Calculated properties

When the (0001) surface of LiAgF6 in P-31c is calculated with HSE06, as a correction to r²SCAN+rVV10, the ionization energy (HSE06) is 11.90 eV.
We ran HSE06, as a correction to r²SCAN on the (201) surface of Hf1 O6 Sm1 Ta1 in P212121, no. 19 (against: GaAs) (remark: about 0.9 eV more on a face of like energy; 4f levels left out) and found that its ionization energy (HSE06) is 7.33 eV and its HSE06 electron affinity is 1.48 eV.
We ran HSE06, as a correction to r²SCAN+rVV10 on the (001) surface of As4 Li3 O12 in C2/m, no. 12 and found that its ionization energy (HSE06) is 10.45 eV and its EA (HSE06, most stable surface) is 8.80 eV.
When the (100) surface of PbHf3Si4O16 in P-4m2 is calculated with HSE06, as a correction to r²SCAN+rVV10, the ionization energy (HSE06) is 9.06 eV and the EA (HSE06, most stable surface) is 5.53 eV.
We ran HSE06, as a correction to r²SCAN+rVV10 on the (110) surface of O4 Te1 Zn1 in Pbcn, no. 60 and found that its ionization energy (HSE06) is 8.38 eV and its EA (HSE06, most stable surface) is 5.89 eV.
As measured, MnO2 (β, P42/mnm) has an electron affinity of 5.29 eV (pyrolytic, n-type, high vacuum after heat treatment). When the (110) surface of rutile MnO2 is calculated with HSE06, as a correction to r²SCAN+rVV10, the ionization energy (HSE06) is 8.76 eV and the EA (HSE06, most stable surface) is 6.57 eV.
When the (10-14) surface of B2 O6 Pb1 Zn1 in R-3, no. 148 is calculated with HSE06, as a correction to r²SCAN+rVV10, the ionization energy (HSE06) is 8.53 eV and the EA (HSE06, most stable surface) is 5.52 eV.
When the (010) surface of Cs2 Sb2 Si1 in Ibam, no. 72 is calculated with HSE06, as a correction to r²SCAN+rVV10 (remark: about 0.5 eV less on a face of like energy), the ionization energy (HSE06) is 2.69 eV and the HSE06 electron affinity is 1.49 eV.
We ran HSE06, as a correction to r²SCAN+rVV10 on the (001) surface of Ba1 Cu1 O3 Ra1 Sc1 Te1 in P4/nmm, no. 129 and found that its ionization energy (HSE06) is 2.09 eV and its EA (HSE06, most stable surface) is -0.05 eV.
We ran HSE06, as a correction to r²SCAN+rVV10 on the (100) surface of Cs1 Si1 in C2/c, no. 15 and found that its ionization energy (HSE06) is 2.36 eV and its HSE06 electron affinity is 0.24 eV.
When the (001) surface of S30 W7 in P1, no. 1 (against: water) is calculated with HSE06, as a correction to r²SCAN+rVV10, the ionization energy (HSE06) is 6.01 eV and the HSE06 electron affinity is 3.46 eV.
When the (0001) surface of Ni2TiRe2TeO14 in P-31c is calculated with HSE06, as a correction to r²SCAN+U+rVV10, the ionization energy (HSE06) is 9.94 eV and the EA (HSE06, most stable surface) is 6.19 eV.
When the (201) surface of Ir1 La1 O3 in Pnma, no. 62 is calculated with HSE06, as a correction to r²SCAN+rVV10 (remark: about 1.0 eV more on a face of like energy), the ionization energy (HSE06) is 3.94 eV and the EA (HSE06, most stable surface) is 1.61 eV.
When the (011) surface of Bi2 Cr1 O12 Se2 in C2/c, no. 15 is calculated with HSE06, as a correction to r²SCAN+rVV10 (remark: the crystal distorts in a learned potential), the ionization energy (HSE06) is 8.23 eV and the EA (HSE06, most stable surface) is 4.53 eV.
When the (100) surface of O9 S1 W2 in P21/c, no. 14 is calculated with HSE06, as a correction to r²SCAN+rVV10, the ionization energy (HSE06) is 10.44 eV and the EA (HSE06, most stable surface) is 7.64 eV.
When the (010) surface of Al1 As2 Li1 Rb2 in Ibam, no. 72 is calculated with HSE06, as a correction to r²SCAN+rVV10, the ionization energy (HSE06) is 1.87 eV and the EA (HSE06, most stable surface) is -0.26 eV.
We ran HSE06, as a correction to r²SCAN+rVV10 on the (001) surface of ScVO4 in C2/m (remark: from the mean of two faces 0.6 eV apart) and found that its ionization energy (HSE06) is 8.77 eV and its HSE06 electron affinity is 4.37 eV.
We ran HSE06, as a correction to r²SCAN+rVV10 on the (010) surface of Cu1 Li1 S3 Si1 in Cc, no. 9 (against: water) (remark: a learned potential puts a cut that couldn't be used 0.08 J/m² lower) and found that its ionization energy (HSE06) is 6.18 eV and its HSE06 electron affinity is 3.17 eV.
When the (100) surface of Ge1 Hf1 O5 Sr1 in C2/c, no. 15 (against: GaN) is calculated with HSE06, as a correction to r²SCAN, the ionization energy (HSE06) is 7.50 eV and the HSE06 electron affinity is 2.03 eV.
When the (010) surface of K2NaGaAs2 in Ibam is calculated with HSE06, as a correction to r²SCAN+rVV10, the ionization energy (HSE06) is 2.45 eV and the EA (HSE06, most stable surface) is 0.48 eV.
We ran HSE06, as a correction to r²SCAN+rVV10 on the (010) surface of Mg1 Rb2 Se2 Si1 Te2 in Fmm2, no. 42 and found that its ionization energy (HSE06) is 3.87 eV and its EA (HSE06, most stable surface) is 1.28 eV.
We ran HSE06, as a correction to r²SCAN+rVV10 on the (110) surface of Al1 Ge1 O6 Sb1 in P42nm, no. 102 and found that its ionization energy (HSE06) is 9.22 eV and its EA (HSE06, most stable surface) is 5.23 eV.
When the (10-10) surface of 2H-YCuO2 (against: GaAs) is calculated with HSE06, as a correction to r²SCAN+rVV10, the ionization energy (HSE06) is 5.72 eV and the HSE06 electron affinity is 1.75 eV.
When the (20-1) surface of In1 Te1 in C2/m, no. 12 (against: TiO2) is calculated with HSE06, as a correction to r²SCAN+rVV10, the ionization energy (HSE06) is 5.15 eV and the HSE06 electron affinity is 3.88 eV.
When the (100) surface of O16 Re1 Tc3 Tl2 in P-1, no. 2 is calculated with HSE06, as a correction to r²SCAN+rVV10 (remark: about 1.0 eV less on a face of like energy), the ionization energy (HSE06) is 8.90 eV and the HSE06 electron affinity is 6.06 eV.
When the (001) surface of BaSrBe4N4 in P4/mbm is calculated with HSE06, as a correction to r²SCAN+rVV10, the ionization energy (HSE06) is 1.63 eV and the HSE06 electron affinity is -0.98 eV.
We ran HSE06, with the vacuum from r²SCAN+rVV10 on the (100) surface of As1 Li1 Mo1 O6 in Pna21, no. 33 and found that its ionization energy (HSE06) is 9.43 eV and its EA (HSE06, most stable surface) is 5.29 eV.
When the (001) surface of Cr1 F24 V5 in P-1, no. 2 is calculated with HSE06, as a correction to r²SCAN+rVV10, the ionization energy (HSE06) is 10.50 eV and the EA (HSE06, most stable surface) is 7.70 eV.
We ran HSE06, as a correction to r²SCAN+rVV10 on the (0001) surface of Li2VCl6 in R-3 and found that its ionization energy (HSE06) is 8.56 eV and its EA (HSE06, most stable surface) is 6.31 eV.
In the lab, GeS (Pnma) shows an electron affinity of 4.11 eV (photoemission ionisation energy minus band gap). In the lab, GeS (orthorhombic layered, Pnma) shows an ionisation energy of 5.74 eV (XPS). When the (100) surface of alpha-GeS is calculated with HSE06, as a correction to r²SCAN+rVV10, the ionization energy (HSE06) is 5.19 eV and the EA (HSE06, most stable surface) is 3.41 eV.
When the (121) surface of orthorhombic perovskite NdGaO3 (against: InP) is calculated with HSE06, as a correction to r²SCAN (remark: about 0.6 eV less on a face of like energy; 4f levels left out), the ionization energy (HSE06) is 7.82 eV and the HSE06 electron affinity is 2.27 eV.
We ran HSE06, as a correction to r²SCAN+rVV10 on the (11-1) surface of B2 Cu2 S3 Se1 in C2, no. 5 and found that its ionization energy (HSE06) is 5.71 eV and its HSE06 electron affinity is 3.18 eV.